First-principles data

1. Cd₃SSeTe (space group No. 9): PBE volume per atom 30.5 Å^3/atom
2. NiO (space group Fm-3m): PBEsol (remark: doubtful) volume per atom 8.6 Å^3/atom; vs experiment: volume 9.12 Å³/atom (diffraction)
3. La2Ni7 (space group R-3m), -2% biaxial strain in the (0001) plane: PET-MAD-S 1.6 (machine-learned potential) volume per atom 14.3 Å^3/atom; vs experiment: unstrained La2Ni7 (P63/mmc): volume 15.12 Å³/atom (diffraction)
4. Sc2MnS4Cl2 (space group I4/mmm): PBE volume per atom 28.6 Å^3/atom
5. CdSbAlS₄ (space group No. 82), at 6 GPa: PET-OMat-S (machine-learned potential) volume per atom 22.4 Å^3/atom
6. In₃P₂As (space group No. 156), -1% biaxial strain in the (0001) plane: PBEsol volume per atom 25.9 Å^3/atom
7. Ta6CN2 (space group P-31m), P-31m order with 67% unlike pairs: r2SCAN volume per atom 13.5 Å^3/atom
8. Ge₆SSe₃Te₂ (space group No. 12), at 1.5 GPa: PBEsol volume per atom 21.9 Å^3/atom
9. iron oxide FeO (space group No. 225): r2SCAN volume per atom 9.7 Å^3/atom; vs experiment: volume 10.12 Å³/atom (298 K, diffraction)
10. MgMnOSe (space group No. 6): PBE volume per atom 15.4 Å^3/atom
11. Mg4SnZnO6 (space group P2/m), at 4 GPa: PBEsol volume per atom 10.3 Å^3/atom
12. SrPbHf2O6 (space group P4/mmm): MACE-MPA-0 (machine-learned potential) volume per atom 14.3 Å^3/atom